Computed values

[DFT-r2SCAN] Sn4Ge6SiC (space group Cm, no. 8): bulk modulus = 67 GPa
[DFT-HSE06] NiAs-type PtSn (space group P63/mmc), Zr substituting for Sn, 1 in 16: DOS near E_F (about ±0.4 eV) = 0.290 states/eV per atom
[r²SCAN+SOC] TiS (space group P63/mmc), Ag substituting for Ti, 1 in 18: substitutional energy = 3.16 eV
[DFT-PBEsol] thortveitite-type Y2Si2O7, Br-on-O substitution (site 1 of 3), 1 in 21: net spin magnetisation per cell = 1 μB, maximum local spin moment = 0.064 μB
[DFT-PBEsol] Ge5Si2 (space group Cm, no. 8), As-on-Si substitution (site 3 of 4), 1 in 12: substitutional energy = 0.51 eV
[r²SCAN+SOC] MgHf2C (space group R3m, no. 160) (remark: doubtful: it includes the strain energy of another functional's geometry): E_form = -0.56 eV/atom
[DFT-PBEsol] scheelite-type LuVO4 (space group I41/a), Dy substituting for Lu, 12.5% Dy: unit-cell parameter a = 4.961 Å, lattice constant c = 10.97 Å, average of the 8 shortest interatomic distances from the doping site = 2.341 Å, volume change per atom = 0.516 %
[HSE06+D3(BJ)] MgGa2Te4 (space group R-3m, no. 166), neutral antisite Mg on the Te sublattice (4-fold site), 28-atom cell: calculated maximum bandgap in the neighbourhood of the Fermi energy = 0.461 eV, calculated highest occupied to lowest unoccupied eigenvalue gap = 0.000 eV
[r²SCAN+SOC] Ag4TeO5 (001) surface (space group I4/m, no. 87), 7.8 Å film (remark: doubtful: it includes the strain energy of another functional's geometry): specific surface energy = 0.71 J m⁻²
[r²SCAN+SOC] IrInO4 (001) surface (space group P2_1/c, no. 14), 7.8 Å film (remark: doubtful: it includes the strain energy of another functional's geometry): specific surface energy = 1.52 J m⁻²
[HISS] CdSn3Se4 (10-10) surface (space group R-3m, no. 166), 3.6 Å film: CBM depth below vacuum = 4.30 eV
[DFT-PBEsol] M-type YTaO4, K-on-Y substitution, 1 in 8 (remark: doubtful: the moment doesn't fit the electron count, so bands are partly filled on this k-mesh): calculated maximum bandgap in the neighbourhood of the Fermi energy = 4.083 eV, calculated highest occupied to lowest unoccupied eigenvalue gap = 0.000 eV [experiment: undoped YTaO4 (C2/c): band gap 5.0 eV (transmittance)]
[DFT-HSE06] B4PAs2Sb (010) surface (space group Cm, no. 8), 6.8 Å film: ionization energy = 5.78 eV
[DFT-PBEsol] BaIrNiAs2 (100) surface (space group I-4m2, no. 119), 6.0 Å film: calculated band gap = 0.00 eV
[HISS] Ag2CdSiS4 (space group Pmn2_1, no. 31), Ni-on-Cd substitution, 1 in 4: calculated maximum bandgap in the neighbourhood of the Fermi energy = 2.469 eV, calculated highest occupied to lowest unoccupied eigenvalue gap = 2.469 eV, net spin magnetisation per cell = 2 μB, maximum local spin moment = 1.694 μB [experiment: undoped Ag2CdSiS4 (Pmn21): band gap 2.56 eV (powder, diffuse reflectance)]
[DFT-HSE06] AgInTe2 (space group I-42d, no. 122), Gd-on-Ag substitution, 1 in 8: net spin magnetisation per cell = 7 μB, maximum local spin moment = 6.925 μB
[DFT-HSE06] WCrCo2 (space group P4/mmm, no. 123): DOS near E_F (about ±0.4 eV) = 0.429 states/eV per atom
[DFT-r2SCAN] Zr5Pb3P (space group P63/mcm), S substituting for P, 1 in 4: substitutional energy = -0.48 eV
[WC] SrSiS3 (space group Pm-3m, no. 221): V/N = 19.8 Å³/atom
[DFT-HSE06] CrGeO4 (space group I41md), neutral O vacancy (next to 2 Cr and 1 Ge), 36-atom cell, from the pure elements (remark: doubtful: it includes the strain energy of another functional's geometry): defect formation enthalpy ΔH_f = 2.06 eV
[DFT-PBEsol] MoSiC2 (space group R3m), neutral Mo vacancy (site 1 of 2), 32-atom cell: DOS near E_F (about ±0.4 eV) = 0.382 states/eV per atom
[r²SCAN+SOC] Na2ThAs2 (space group P-3m1), (10-11) surface, 10.3 Å film (remark: doubtful: it includes the strain energy of another functional's geometry): specific surface energy = 1.43 J m⁻²
[DFT-PBEsol] PtPdAuBi (space group F-43m, no. 216), Mg-on-Bi substitution, 1 in 8: substitutional energy = -1.05 eV
[DFT-HSE06] Sc5AsSe4 (100) surface (space group Immm, no. 71), 5.7 Å film: DOS near E_F (about ±0.2 eV) = 0.316 states/eV per atom